| Formula | Symmetry | Case | Functional | Result | lab value |
|---|---|---|---|---|---|
| ordered Hf$_{0.5}$Zr$_{0.5}$SnO$_{4}$ | Immm | - | r2SCAN+D3(BJ)-ATM | formation energy per atom -2.82 eV per atom | - |
| ordered Hg$_{0.5}$Cd$_{0.5}$C$_{2}$N$_{2}$S$_{2}$ | I$\bar{4}$ | - | AM05+U | computed VBM–CBM gap 2.52 eV | band gap 3.27 eV |
| Cu2SiSe3 | Imm2 | - | AM05 | density of states within about 0.2 eV of the Fermi energy 0.101 states/eV per atom | - |
| cubic ThO$_{2}$ | - | uniaxially strained by -0.75% along [111] | r2SCAN | computed minimum direct energy gap 4.994 eV | unstrained ThO2 (fluorite, Fm-3m): band gap 6.0 eV |
| In$_{2}$CdPt$_{9}$ | P$\bar{3}$m1 | - | MACE-MPA-0 (machine-learned potential) | lowest Γ-point phonon frequency excluding acoustic modes (imaginary reported as negative) 59.70 cm⁻¹ | - |
| RbYIn2I6 | R3 | - | PET-MAD-S 1.6 (machine-learned potential) | C44 4.76 GPa; Voigt-Reuss-Hill Poisson ratio ν$_{VRH}$ 0.409; polycrystalline longitudinal elastic wave velocity v$_{l}$ 1.743 km/s; transverse wave speed c$_{T}$ in a polycrystalline solid 0.684 km/s; θ$_{D}$ from elastic constants 63.58 K | - |
| TeSe$_{2}$ | C2 | +1.6% strain along the [010] axis, no transverse cell relaxation | r2SCAN+D3(BJ) | lowest Γ-point phonon frequency excluding acoustic modes (imaginary reported as negative) 100.5 cm⁻¹ | - |
| SnIn$_{2}$Cu$_{6}$Rh$_{3}$ | C2/m | - | HSE06 | computed VBM–CBM gap 0.00 eV | - |